Computed values

cubic TiB₁₂ (Fm3̄m)
functional: PBE
heat of formation: -0.10 eV per atom

monoclinic CuMnF₄ (Pc)
functional: r2SCAN+U
density: 4.65 g cm⁻³
E_compound − E_competing phases: 9 meV/atom

orthorhombic LaMoO₃ (Pnma)
functional: r2SCAN+U
heat of formation: -2.96 eV per atom

triclinic LiMn₂O₂(PO₄) (P1̄)
functional: r2SCAN+U
density: 3.87 g cm⁻³
E_compound − E_competing phases: 67 meV/atom

tetragonal Rb₃P₇ (P4₁)
functional: HSE06
average volume per atom: 32.1 A^3/atom

KIn2F7 (Cmmm)
functional: r2SCAN
average volume per atom: 13.6 A^3/atom
experiment: KIn2F7 (P21/m): volume 14.44 Å³/atom (diffraction)

orthorhombic LiZnSbO₄ (Imma)
functional: r2SCAN
density: 5.34 g cm⁻³
cohesive energy: 4.18 eV per atom

tetragonal Ca₂Cu₃O₄Cl₂ (I4/mmm)
functional: r2SCAN
remark: the magnetic order is undecided
total magnetic moment per atom: 0.09 μB per atom

trigonal Gd₃CCl₄ (P3m1)
functional: r2SCAN+rVV10
remark: the magnetic order is undecided
largest atomic magnetic moment: 7.28 μ_B
magnetisation μ0M: 1.35 T
Fermi-level spin polarization magnitude: 100 %
energy gain of the FM state over the most stable alternative spin configuration: 0.0 meV per magnetic atom

cubic NaCu₃O₄ (Pm3̄n)
functional: r2SCAN
remark: the magnetic order is undecided
largest atomic magnetic moment: 0.27 μ_B
magnetisation μ0M: 0.00 T
Fermi-level spin polarization magnitude: 0.0 %
energy gain of the FM state over the most stable alternative spin configuration: -2 meV per magnetic atom

cubic FrCoFeO₄ (F4̄3m)
functional: r2SCAN+U
density: 4.65 g cm⁻³
E_compound − E_competing phases: 52 meV/atom

gamma-CuBr (F4̄3m)
functional: r2SCAN
density: 5.27 g cm⁻³
E_compound − E_competing phases: 48 meV/atom
cohesive energy: 2.94 eV per atom
experiment: density 5.26 g/cm³ (γ, X-ray density), cohesive energy 2.9 eV per atom

Ga2(BO3)F3 (P21212)
functional: r2SCAN
total magnetic moment per atom: 0.00 μB per atom

tetragonal CsRbCr₂F₆ (P4/m)
functional: r2SCAN
heat of formation: -2.88 eV per atom

trigonal Rh₂PdH₅ (P3m1)
functional: r2SCAN
heat of formation: -0.03 eV per atom

triclinic Bi₃O₃(OH)Cl₂ (P1)
functional: r2SCAN
density: 6.55 g cm⁻³
E_compound − E_competing phases: 64 meV/atom
cohesive energy: 3.59 eV per atom

tetragonal Ce₂Ti₂Ge₂N (I4/mmm)
functional: PBE
largest atomic magnetic moment: 0.71 μ_B
magnetisation μ0M: 0.00 T
Fermi-level spin polarization magnitude: 0.0 %
energy gain of the FM state over the most stable alternative spin configuration: -1 meV per magnetic atom

RbScS2 (R-3m)
functional: r2SCAN
density: 3.32 g cm⁻³
cohesive energy: 4.67 eV per atom

4H-ZnS (P63mc)
functional: r2SCAN
density: 4.13 g cm⁻³
E_compound − E_competing phases: -598 meV/atom
cohesive energy: 3.19 eV per atom
experiment: ZnS (wurtzite 2H, P63mc): density 4.09 g/cm³ (X-ray density); ZnS (zinc blende, F-43m): cohesive energy 609 kJ/mol

FeCN2 (P63/mmc)
functional: PBE
heat of formation: 0.22 eV per atom

tetragonal Zn₂GeS₄ (I4̄)
functional: r2SCAN
average volume per atom: 20.7 A^3/atom

trigonal Nb₃I₈ (P3m1)
functional: r2SCAN+D4
heat of formation: -0.66 eV per atom

K2NiCoCl6 (P21/m)
functional: r2SCAN+U+rVV10
density: 3.04 g cm⁻³
E_compound − E_competing phases: 0 meV/atom

NdVO4 (I41/amd), element: Li
functional: r2SCAN
strain ε_max after filling with Li: 1.7 %
average Li intercalation voltage: 1.27 V
specific capacity Q at full Li insertion: 101 mAh/g

tetragonal Rb₂FeF₅ (P4/mmm)
functional: r2SCAN+U
average volume per atom: 19.1 A^3/atom
experiment: Rb2FeF5 (Pnma): volume 16.48 Å³/atom (diffraction)

trigonal CsVMoCl₆ (P3m1)
functional: r2SCAN+U+rVV10
average volume per atom: 29.9 A^3/atom

cubic GdMgZn₂ (Fm3̄m)
functional: r2SCAN
heat of formation: -0.34 eV per atom

trigonal NaAcSe₂ (P3̄m1)
functional: r2SCAN+rVV10
density: 5.47 g cm⁻³
E_compound − E_competing phases: 83 meV/atom
cohesive energy: 4.51 eV per atom

cubic OsSe₂ (Pa3̄)
functional: PBE
calculated band-gap energy: 0.00 eV

trigonal Ni₂MnO₃ (P3̄m1)
functional: r2SCAN+U
heat of formation: -1.48 eV per atom

monoclinic Cu₅Mn₄F₁₈ (C2)
functional: r2SCAN
remark: the magnetic order is undecided
largest atomic magnetic moment: 4.14 μ_B
energy gain of the FM state over the most stable alternative spin configuration: -11 meV per magnetic atom

orthorhombic V₂SiO₆ (Fdd2)
functional: r2SCAN+U
density: 3.86 g cm⁻³
E_compound − E_competing phases: 96 meV/atom